Computed values

Formula & Space group & Case & expt. & Theory & Volume [Å³/atom] \\
\hline
Sc-Pd-Zn-Au compound Sc$_2$Pd$_2$ZnAu & Amm2, orthorhombic & - & - & PBEsol & 16.7 \\
ordered Ga$_{0.25}$In$_{0.75}$N & Pmn2$_1$, orthorhombic & - & - & HSE06 & 14.3 \\
Mg-La-Y compound MgLa$_2$Y & P4mm, tetragonal & - & - & LDA & 29.3 \\
CsICl6 & R-3m & - & - & SevenNet-l3i5 (machine-learned potential) & 38.8 \\
strontia & P6$_3$/mmc, hexagonal & - & SrO (Fm-3m): volume = 17.19 Å³/atom (298 K, diffraction) & rigid-ion Morse (force field) & 17.2 \\
BaB2ZrS3O3 & P1 & - & - & PBEsol & 17.3 \\
W-Mo compound W$_5$Mo$_4$ & I4/mmm, tetragonal & under biaxial strain of -1% in the (100) plane & - & PBEsol & 15.3 \\
Ga2 Ge1 Mg1 N4 & I$\bar{4}$2m, tetragonal & uniaxial strain ∥ [001]: -1% & - & PET-OMat-S (machine-learned potential) & 11.9 \\
RbNa$_2$H$_3$ (rubidium sodium hydride) & Immm, orthorhombic & uniaxial strain ∥ [001]: +1.5% & - & rSCAN & 18.3 \\
orthorhombic nickel germanide & - & - & volume = 13.40 Å³/atom (diffraction) & HSE06 & 13.2 \\
ordered AlSiTe$_{0.75}$S$_{0.25}$ & Pm, monoclinic & - & - & r2SCAN+rVV10 & 25.9 \\
RbRhTe2 & P-3m1 & - & - & r2SCAN & 29.7 \\